DFT results

With DFT-r2SCAN, we obtain for ZrTa2AlC2 (space group P63/mmc) a mean atomic volume of 14 Å^3/atom. Calculations on Ga2AlSe3Br2 (space group P-3m1) with r²SCAN+D4 yield a mean atomic volume of 27 Å^3/atom. With r²SCAN+rVV10, we obtain for Ag2ZnGeSe4 (space group I-4) a mean atomic volume of 24 Å^3/atom. With DFT-r2SCAN, we obtain for strontium squarate (space group C2/c) a mean atomic volume of 14 Å^3/atom. Calculations on BaIr2BP (space group I4mm) with DFT-r2SCAN yield a mean atomic volume of 19 Å^3/atom. Calculations on CdTiO3 (space group Pnma) with r²SCAN+U yield a mean atomic volume of 11 Å^3/atom. As measured, CdTiO3 (Pna21) has a volume of 11.03 Å³/atom (diffraction). Calculations on NaSrHg2 (space group P4/nmm) with DFT-r2SCAN yield a mean atomic volume of 28 Å^3/atom. With DFT-r2SCAN, we obtain for As2P2S (space group Cmcm) a mean atomic volume of 26 Å^3/atom. With DFT-r2SCAN, we obtain for Hg3(SCN)Cl2 (space group I4/mmm) a mean atomic volume of 25 Å^3/atom. With DFT-r2SCAN, we obtain for NbPtSi (space group Pnma) a mean atomic volume of 15 Å^3/atom. In experiments on it, the volume is 15.00 Å³/atom (diffraction). With DFT-r2SCAN, we obtain for CaLaH4F (space group R3m) a mean atomic volume of 13 Å^3/atom. With DFT-r2SCAN, we obtain for Li2ScTl (space group Fm-3m) a mean atomic volume of 18 Å^3/atom. With DFT-r2SCAN, we obtain for Cs2Mo2O7 (space group Cmce) a mean atomic volume of 21 Å^3/atom. As measured, Cs2Mo2O7 (P21/c) has a volume of 19.39 Å³/atom (293 K, diffraction). Calculations on Y3CS2 (space group P-3m1) with DFT-PBEsol yield a mean atomic volume of 19 Å^3/atom. Calculations on BaYAgS3 (space group Cmcm) with DFT-r2SCAN yield a mean atomic volume of 24 Å^3/atom. With DFT-r2SCAN, we obtain for Heusler YAu2In a mean atomic volume of 21 Å^3/atom. In the lab, YAu2In (Fm-3m) shows a volume of 20.58 Å³/atom (diffraction). Calculations on Ca3Ga4MoO12 (space group Ia-3) with DFT (LDA) yield a mean atomic volume of 11 Å^3/atom. Calculations on BaNiGe (space group Pnma) with DFT-r2SCAN yield a mean atomic volume of 25 Å^3/atom. In experiments on it, the volume is 25.03 Å³/atom (293 K, diffraction). Calculations on Zn2TaN3 (space group Cmc21) with DFT-r2SCAN yield a mean atomic volume of 13 Å^3/atom. Calculations on Ba2Cu3P4 (space group Ibam) with DFT-r2SCAN yield a mean atomic volume of 20 Å^3/atom. With r²SCAN+rVV10, we obtain for LiTlI2 (space group P63/mmc) a mean atomic volume of 34 Å^3/atom. With DFT-r2SCAN, we obtain for CaRh2 (space group Fd-3m) a mean atomic volume of 18 Å^3/atom. With rev-vdW-DF2, we obtain for TaSeBr2 (space group Cmcm) a mean atomic volume of 28 Å^3/atom. Calculations on NaBa2Au3 (space group P-3m1) with DFT-r2SCAN yield a mean atomic volume of 30 Å^3/atom.